Calculated properties

Calculations on TaSbO5 (space group #38) with GGA-PBEsol yield a maximum first-shell bond length around oxygen of 2.202 Å.

With PET-MAD-S 1.6 (machine-learned potential), we obtain for the sodium magnesium phosphide NaMgP (space group #186) ((0001) plane strained biaxially by +0.75%) an atomic volume of 25.3 Å3/atom.

Calculations on HfSiO4 (hafnium silicate) (space group #46) with r²SCAN yield a computed band-gap energy of 5.09 eV. Measurements on HfSiO4 (amorphous) find a band gap of 6.0 eV.

Calculations on the barium carbide BaC8 (space group #70) with GGA-PBE yield an atomic volume of 12.5 Å3/atom.

Calculations on the indium gallium nitride InGaN2 (space group #156) ((0001) plane strained biaxially by +2.4%) with GGA-PBEsol yield an atomic volume of 13.8 Å3/atom.

With GGA-PBE, we obtain for GeO (germanium monoxide) (space group #31) a directionally averaged hole effective mass (harmonic mean) of 0.480 m_0.

With WC, we obtain for FeAl2 (space group I4/mmm) (on the lattice of RuAl2) a computed band-gap energy of 0.00 eV.

Calculations on Li2O (lithium oxide) (space group #224) with r²SCAN yield an atomic volume of 11.9 Å3/atom. Experimentally, Li2O (Fm-3m) has a volume of 8.18 Å³/atom (diffraction).